First-principles data

Hf2MoNi in P4/mmm; DFT-HSE06; volume: 17.2 Å³ per atom
Al6P2AsSb3 in P3m1, -3% biaxial strain in the (11-20) plane; vdW-DF3-opt2; volume: 24.4 Å³ per atom
HfAg2 in P4/nmm, at 7.5 GPa; PET-OMat-S (machine-learned potential); volume: 18.1 Å³ per atom
LuSbO3 in R3m; rVV10; volume: 17.2 Å³ per atom
vacancy-ordered double perovskite cesium hexabromoplatinate(IV) in Fm-3m; DFT (LDA); volume: 30.4 Å³ per atom
Al3NP2 in Imm2, external pressure of 5 GPa; DFT-PBEsol; volume: 15.8 Å³ per atom
Pt4Ag in C2/m; PET-OMat-S (machine-learned potential); volume: 15.9 Å³ per atom
VPdSi2 in P4/mmm; PET-OMAD-S (machine-learned potential); volume: 13.1 Å³ per atom
CsLiH2 in R3m; DFT-PBEsol; volume: 18.0 Å³ per atom
SnGe6Si in P3m1; HSEsol; volume: 23.3 Å³ per atom
CsSbS2 in R-3m; DFT (LDA); volume: 27.4 Å³ per atom [measured: CsSbS2 (P21/c): volume = 32.64 Å³/atom (diffraction)]
hexagonal tungsten silicide, +1% uniaxial strain parallel to [1-100]; DFT-r2SCAN; volume: 13.4 Å³ per atom [measured: unstrained WSi2 (I4/mmm): volume = 13.48 Å³/atom (diffraction)]